Simulation summary

Within the Boltzmann equation for a metal (on r²SCAN's electron-phonon coupling, with PBEsol's spin-orbit correction), TiTa4W3 (P4/mmm) (spin-orbit: if heavy) is found to have a phonon contribution to the electrical resistivity at 300 K at the r2SCAN level, with any spin-orbit coupling (SOC) correction included of 20.83 μΩ cm, a smallest principal value of the phonon-limited resistivity tensor at 300 K of 16.75 μΩ cm, a ratio of the largest to the smallest principal resistivity of 2.42, an electron mean free path λ at 300 K (r2SCAN, with any SOC correction) of 3.8 nm, a r2SCAN Drude scattering time τ of electrons at 300 K, including any SOC correction of 6.3 fs and a 300 K resistivity of 8-nm-wide square nanowires from r2SCAN, corrected for spin-orbit interaction where applicable of 23.0 μΩ cm.

The (102) face of hafnium zirconium oxide HfZrO (P2$_{1}$/c, #14) was studied in r2SCAN meta-GGA, where its γ$_{surf}$ equals 1.99 J/m2.

The (10-17) surface of 9R Li (R-3m) was studied in r2SCAN meta-GGA, where its WF equals 3.00 eV. Measurements on Li (phase not stated) find a work function of 2.9 eV (relatively uncertain value, field emission).

Li4Ni3Ti3O7(TeO6)(TeO3) (Cm) was studied in r2SCAN meta-GGA, where its cell volume per atom equals 10.7 Å³ per atom.

Within BSE on r²SCAN, Ruddlesden-Popper Ba$_{2}$ZrO$_{4}$ is found to have an O K-edge XLD of 1.59 Mb and a BSE core-exciton binding energy of the first O K-edge peak of 0.1 eV.

ordered Mg$_{0.5}$Cd$_{0.5}$O (R-3m, #166) was studied in perturbation theory (r²SCAN), where its electronic dielectric constant supplied to AMSET equals 4.2.

the strontium arsenide Sr$_{3}$As$_{4}$ (Fdd2, #43) was studied in r²SCAN+rVV10 with the gap of HSE06, with independent particles, where its k (film, λ = 365 nm) equals 1.38 and its film n at 365 nm equals 2.95.

the Y-Ni-Rh compound Y$_{2}$Ni$_{3}$Rh (R-3m, #166) was studied in r2SCAN meta-GGA, where its cell volume per atom equals 15.7 Å³ per atom.

Within r2SCAN meta-GGA, the (11-1) face of yttrium iridium sulfide Y$_{6}$IrS$_{5}$ (C2/m, #12) is found to have a γ$_{surf}$ of 0.92 J/m2.

Within HSE06 hybrid DFT, SrAl2O4 (P21/m) is found to have a calculated minimum direct band gap of 6.40 eV and a calculated E$_{g}$^SOC of 6.38 eV. In the lab, SrAl2O4 (P21) shows an optical gap of 6.5 eV (onset of fundamental absorption in VUV spectra).

Within r²SCAN+rVV10, the (130) face of Pb$_{3}$O$_{2}$Se (Cmcm, #63) is found to have a γ$_{surf}$ of 0.35 J/m2.

the barium lanthanum silver fluoride Ba$_{2}$LaAgF$_{8}$ (I4/mmm, #139) was studied in r2SCAN meta-GGA, where its ρ$_{calc}$ equals 5.19 g/cm³, its energy relative to the most stable decomposition products equals 49 meV/atom and its cohesive energy E$_{c}$ equals 5.22 eV atom⁻¹.

ordered Hf$_{0.125}$Zr$_{0.875}$ (P-6m2, #187) was studied in r2SCAN meta-GGA, where its cell volume per atom equals 23.3 Å³ per atom.

TlPt2Se3 (P-3m1) was studied in r²SCAN+rVV10, where its LTC in the direction of easiest heat flow at 300 K from the phonon Boltzmann equation at the r2SCAN level equals 4.23 W/m-K.

Within a fit to the RPA's screening (on r²SCAN's bands), Ca$_{4}$Al$_{2}$Si$_{2}$O$_{11}$ (R-3c, #167) is found to have a screening wave vector of 1.47 Å⁻¹.

Within r2SCAN meta-GGA, the (010) face of Ca-Ni-Ga compound CaNiGa$_{2}$ (Cmcm, #63) (spin-paired calculation) is found to have a WF of 2.40 eV.